First-principles data

SrMgO₂ [P3₁21]
functional: MACE-MPA-0 (machine-learned potential)
remark: without LO-TO splitting
ω_max(Γ): 597 cm^-1

B1 scandium monoselenide, +2% biaxial strain in the (001) plane
functional: DFT-r2SCAN
remark: without LO-TO splitting
ω_max(Γ): 248 cm^-1

Cs2Ba2BiSb [P-4m2]
functional: DFT-PBEsol
remark: without LO-TO splitting
ω_max(Γ): 101 cm^-1

BaSrNBr [R3m]
functional: vdW-DF
remark: without LO-TO splitting
ω_max(Γ): 357 cm^-1

MgInAlO4 [R3m]
functional: DFT-PBEsol
remark: without LO-TO splitting
ω_max(Γ): 707 cm^-1

hexagonal Gd2O3 [P-3m1], -3.6% biaxial strain in the (10-10) plane, other dimensions held
functional: PET-OMat-S (machine-learned potential)
remark: without LO-TO splitting
ω_max(Γ): 504 cm^-1
expt.: unstrained Gd2O3 (Ia-3): highest zone-centre phonon = 569 cm⁻¹ (powder, Raman)

Ba₂HfTiRh₂As₄ [C222]
functional: PET-OMAD-S (machine-learned potential)
remark: without LO-TO splitting
ω_max(Γ): 293 cm^-1

SiBr₂Cl [C2/m], at 0.5 GPa
functional: HSE06+D3
remark: without LO-TO splitting
ω_max(Γ): 598 cm^-1

SrLi₂Al₃ [P6/mmm]
functional: DFT-PBEsol
remark: without LO-TO splitting
ω_max(Γ): 448 cm^-1

YScF₆ [Fm3̄m]
functional: SevenNet-0 (machine-learned potential)
remark: without LO-TO splitting
ω_max(Γ): 609 cm^-1

Zr₃AlC [Pm3̄m]
functional: DFT-PBEsol
remark: without LO-TO splitting
ω_max(Γ): 609 cm^-1

Hf₂ZrN [Cmmm]
functional: HISS
remark: without LO-TO splitting
ω_max(Γ): 642 cm^-1

ScPt6Cu [P4/mmm]
functional: DFT-PBEsol
remark: without LO-TO splitting
ω_max(Γ): 253 cm^-1

WC-type niobium nitride, -3% uniaxial strain along [11-20]
functional: DFT-HSE06
remark: without LO-TO splitting
ω_max(Γ): 576 cm^-1

VTaCB [P6̄m2]
functional: MACE-MPA-0 (machine-learned potential)
remark: without LO-TO splitting
ω_max(Γ): 657 cm^-1

CaZnO₂ [P4̄m2]
functional: DFT (LDA)
remark: without LO-TO splitting
ω_max(Γ): 515 cm^-1

RbCdSb [P6₃/mmc]
functional: PBEsol+D3(BJ)
remark: doubtful: it relaxed to a cell whose proportions differ from the given one's by over 8%; without LO-TO splitting
ω_max(Γ): 182 cm^-1

Mo₂SSe₂Te [P3m1]
functional: rVV10
remark: without LO-TO splitting
ω_max(Γ): 340 cm^-1

BaMn₂Bi₂ [I4/mmm], at 0.5 GPa
functional: DFT-r2SCAN
remark: without LO-TO splitting
ω_max(Γ): 186 cm^-1

Pt₅InP [P4/mmm]
functional: HSEsol
remark: without LO-TO splitting
ω_max(Γ): 348 cm^-1

L21 YAu₂In
functional: vdW-DF2
remark: without LO-TO splitting
ω_max(Γ): 108 cm^-1

Mg₃Co₂Cu [Cmmm]
functional: PET-OMat-S (machine-learned potential)
remark: without LO-TO splitting
ω_max(Γ): 322 cm^-1

Sc₂TaAsO₈ [Cmmm]
functional: DFT-r2SCAN
remark: without LO-TO splitting
ω_max(Γ): 837 cm^-1

Ba₃TiSe₅ [I4/mcm]
functional: DFT-PBEsol
remark: without LO-TO splitting
ω_max(Γ): 370 cm^-1